1. hcp Al (space group P63/mmc): WC density of states within about 0.2 eV of the Fermi energy 0.425 states/eV per atom, Fermi velocity averaged over the Fermi surface 14.67 10⁵ m/s
2. AlAuGa (space group F-43m, #216): r2SCAN density of states within about 0.2 eV of the Fermi energy 0.279 states/eV per atom, Fermi velocity averaged over the Fermi surface 12.05 10⁵ m/s, isotropic shear modulus μ (Hill approximation) 31.75 GPa, isotropic Young's modulus in the Voigt–Reuss–Hill (VRH) scheme 86.95 GPa, second-order elastic constant C11 137.5 GPa, second-order elastic constant C12 97.72 GPa
3. PdNi3Ge2Si2 (space group Pm), at 3 GPa: LDA density of states within about 0.2 eV of the Fermi energy 0.295 states/eV per atom
4. barium iron tantalate (space group P4/mmm, #123): r2SCAN density of states within about 0.2 eV of the Fermi energy 0.139 states/eV per atom, spin polarization near the Fermi level -67.72 %, largest local magnetic moment (spin contribution) 3.985 μ_B
5. Ge2NbO6Zr (space group P4/mmm, #123): PBEsol density of states within about 0.2 eV of the Fermi energy 0.354 states/eV per atom
6. Mo3W4 (space group I4mm, #107): WC density of states within about 0.2 eV of the Fermi energy 0.796 states/eV per atom
7. CrVO4 (space group Cmmm), started as Cmmm: rSCAN density of states within about 0.2 eV of the Fermi energy 0.334 states/eV per atom, spin polarization near the Fermi level 100 %, largest local magnetic moment (spin contribution) 2.494 μ_B; vs experiment: CrVO4 (Cmcm): ordered moment 2.1 μB (powder, for Cr, 4.2 K, low-resolution neutron diffraction)
8. CsCl-type RuSi (space group Pm-3m, #221), +0.8% biaxial strain in the (001) plane: AM05+SOC (remark: doubtful) density of states within about 0.2 eV of the Fermi energy 0.116 states/eV per atom
9. ReW2 (space group Fmmm, #69), -1% biaxial strain in the (001) plane: PBEsol density of states within about 0.2 eV of the Fermi energy 0.742 states/eV per atom, Fermi velocity averaged over the Fermi surface 6.920 10⁵ m/s, E_strain 5.829 meV/atom, half-trace of the in-plane stress tensor (compression negative) -6.133 GPa
10. antiperovskite Fe3NRh, -1% biaxial strain in the (001) plane: r2SCAN density of states within about 0.2 eV of the Fermi energy 0.628 states/eV per atom, spin polarization near the Fermi level -75.81 %, largest local magnetic moment (spin contribution) 2.937 μ_B
11. NbTaW2 (space group P2/m, #10), -2% uniaxial strain along [100]: PBEsol density of states within about 0.2 eV of the Fermi energy 0.668 states/eV per atom, E_strain 4.591 meV/atom, longitudinal stress in uniaxial tension (+) or compression (−) -4.642 GPa
12. Ge2Pt6Si (space group P-62m, #189), +1% uniaxial strain along [1-100]: LDA density of states within about 0.2 eV of the Fermi energy 0.207 states/eV per atom, E_strain 0.450 meV/atom, longitudinal stress in uniaxial tension (+) or compression (−) 0.974 GPa
13. CoNbRhRu (space group Pmmm, #47), +4.5% biaxial strain in the (001) plane, other dimensions held: LDA density of states within about 0.2 eV of the Fermi energy 1.052 states/eV per atom, Fermi velocity averaged over the Fermi surface 3.545 10⁵ m/s
14. NbSi6Ta2 (space group C222, #21), on the lattice of Ta2NbGe6: PBE density of states within about 0.2 eV of the Fermi energy 0.377 states/eV per atom
15. BaCSeSn (space group R3m, #160), at 2 GPa: PBEsol (remark: doubtful) density of states within about 0.2 eV of the Fermi energy 0.299 states/eV per atom
16. CoCuSi4 (space group R-3m, #166): PBE density of states within about 0.2 eV of the Fermi energy 0.274 states/eV per atom
17. BiC2GaSc6 (space group P4/mmm, #123): LDA density of states within about 0.2 eV of the Fermi energy 0.471 states/eV per atom
18. In2STe2 (space group R-3m, #166): LDA density of states within about 0.2 eV of the Fermi energy 0.397 states/eV per atom
19. TaNbS5 (space group Amm2): PBE density of states within about 0.2 eV of the Fermi energy 0.583 states/eV per atom
20. SiSn (space group P3m1), -1.5% biaxial strain in the (0001) plane: r2SCAN density of states within about 0.2 eV of the Fermi energy 0.163 states/eV per atom
21. HfSi2Ta (space group Pmmm, #47): r2SCAN density of states within about 0.2 eV of the Fermi energy 0.458 states/eV per atom, Fermi velocity averaged over the Fermi surface 6.407 10⁵ m/s
22. GeSi2Sn2 (space group R3m, #160): PW91 (remark: doubtful) density of states within about 0.2 eV of the Fermi energy 0.037 states/eV per atom
23. C2Hf2N3Nb3 (space group Imm2, #44): PBE density of states within about 0.2 eV of the Fermi energy 0.416 states/eV per atom
24. hcp Pt (space group P63/mmc): rSCAN (remark: doubtful) density of states within about 0.2 eV of the Fermi energy 1.726 states/eV per atom
25. Pb7Si3 (space group R3m): r2SCAN density of states within about 0.2 eV of the Fermi energy 0.406 states/eV per atom
26. RuWN2 (space group R-3m): PBEsol density of states within about 0.2 eV of the Fermi energy 0.588 states/eV per atom, Fermi velocity averaged over the Fermi surface 5.499 10⁵ m/s
27. Ni3Pt (space group Pm-3m, #221), on the lattice of Ni3Fe: r2SCAN density of states within about 0.2 eV of the Fermi energy 1.154 states/eV per atom, spin polarization near the Fermi level -73.18 %, largest local magnetic moment (spin contribution) 0.793 μ_B
28. Pd4Se (space group P-421c, #114): rSCAN density of states within about 0.2 eV of the Fermi energy 0.463 states/eV per atom
29. Ni3Cu3Sn2 (space group R-3m), at 16 GPa: AM05 density of states within about 0.2 eV of the Fermi energy 0.386 states/eV per atom
30. yttrium monotelluride (space group P-6m2, #187), on the lattice of ZrTe: SCAN density of states within about 0.2 eV of the Fermi energy 1.169 states/eV per atom, Fermi velocity averaged over the Fermi surface 3.005 10⁵ m/s
31. NiPdSi2 (space group P21, #4), +4.5% biaxial strain in the (100) plane, other dimensions held: LAK density of states within about 0.2 eV of the Fermi energy 0.260 states/eV per atom
32. AlMo3Nb3Pt (space group Pmm2, #25), -2% uniaxial strain along [100]: PW91 density of states within about 0.2 eV of the Fermi energy 1.121 states/eV per atom